First-principles data

Na2CaHfTe4 (P2/m), -1% biaxial strain in the (010) plane by PET-MAD-S 1.6+D3(BJ) (machine-learned potential) → volume 29.1 Å³ per atom
indium gold antimonide (InAu2Sb) (P21/m, No. 11) by PBEsol → volume 21.3 Å³ per atom
Ga7AlTe3Se5 (P3m1, No. 156), biaxially strained by -1.5% in the (0001) plane by MACE-MPA-0+D3(BJ) (machine-learned potential) → volume 25.8 Å³ per atom
cesium lithium indium chloride (Cs2LiInCl6) (Fm-3m, No. 225) by PBEsol → volume 26.7 Å³ per atom; vs expt.: Cs2LiInCl6 (R-3m): volume 28.02 Å³/atom (diffraction)
zirconium niobium titanium germanide (Zr3NbTi2Ge4) (Amm2, No. 38), biaxially strained by -1.6% in the (100) plane by r2SCAN → volume 17.6 Å³ per atom
palladium lead antimonide (Pd5PbSb) (P4/mmm, No. 123) by r2SCAN → volume 17.9 Å³ per atom
intermetallic HfPdCu (I4mm, No. 107) by HSE06 → volume 16.1 Å³ per atom
intermetallic HfPd9Sn2 (P4/mmm, No. 123) by PET-MAD-S 1.6 (machine-learned potential) → volume 16.0 Å³ per atom
SbNi2GaO6 (R3, No. 146) by SCAN+rVV10 → volume 10.2 Å³ per atom
KTO (Cmmm, No. 65) by AM05 → volume 13.4 Å³ per atom; vs expt.: KTaO3 (Pm-3m): volume 12.69 Å³/atom (298 K, diffraction)
Ga6BN2As5 (Cm, No. 8) by r2SCAN → volume 17.8 Å³ per atom
InAlSbAs (Pmm2, No. 25) by PBEsol → volume 28.5 Å³ per atom
Cd4SeSTe2 (Aem2, No. 39) by optPBE-vdW → volume 32.2 Å³ per atom
intermetallic Ti2Mo8AlNi (P-1, No. 2), under 6 GPa by r2SCAN → volume 14.8 Å³ per atom
lanthanum yttrium aluminum oxide (LaYAl2O6) (P4/mmm, No. 123) by SevenNet-0 (machine-learned potential) → volume 10.7 Å³ per atom
scandium titanium ruthenium boride (ScTiRu6B) (P42/mmc, No. 131) by SevenNet-0 (machine-learned potential) → volume 14.4 Å³ per atom
HfTiAg (I4mm) by PBEsol → volume 18.2 Å³ per atom
magnesium zinc selenide (MgZnSe2) (P-6m2, No. 187), uniaxial strain ∥ [0001]: +1% by LDA → volume 22.9 Å³ per atom
beryllium manganese telluride (BeMn3Te4) (P-4m2, No. 115), uniaxial strain ∥ [110]: +1.5% by r2SCAN → volume 29.3 Å³ per atom
TaPd8 (I4/mmm) by LDA → volume 14.4 Å³ per atom
scandium silicide (Sc3Si) (Pm-3m, No. 221) by r2SCAN → volume 19.9 Å³ per atom
intermetallic Fe4CoTl5 (P4/mmm, No. 123) by LDA → volume 15.8 Å³ per atom
intermetallic Mg2Y2Pt3 (R-3m, No. 166) by PBEsol → volume 20.3 Å³ per atom
cesium indium bismuth iodide (Cs2InBiI6) (Fm-3m, No. 225), biaxially strained by -3% in the (111) plane by r2SCAN → volume 49.0 Å³ per atom
Cu4ZnHgSn2Se6Te2 (Cm, No. 8), uniaxial strain ∥ [010]: +1.5% by optPBE-vdW → volume 26.8 Å³ per atom
YAP (yttrium orthoaluminate), biaxially strained by -0.5% in the (001) plane by PBEsol → volume 10.1 Å³ per atom; vs expt.: unstrained YAlO3 (P63/mmc): volume 12.34 Å³/atom (diffraction)
intermetallic Pd4Ni (R-3m, No. 166), magnetic moments reversed on every other (11-20) plane by r2SCAN → volume 14.3 Å³ per atom
LaSr3Pd (I4mm) by WC → volume 39.9 Å³ per atom
zirconium molybdenum sulfide (ZrMo3S8) (Imm2, No. 44), biaxially strained by -1% in the (010) plane by r2SCAN+D3(BJ) → volume 18.5 Å³ per atom
Pb2CdSeO6 (Fm-3m, No. 225) by SCAN → volume 13.0 Å³ per atom
In2Al2PAs3 (Cmmm, No. 65), under 4 GPa by PBEsol → volume 19.1 Å³ per atom
intermetallic CaRh3Ga2 (P6/mmm, No. 191) by LDA → volume 16.4 Å³ per atom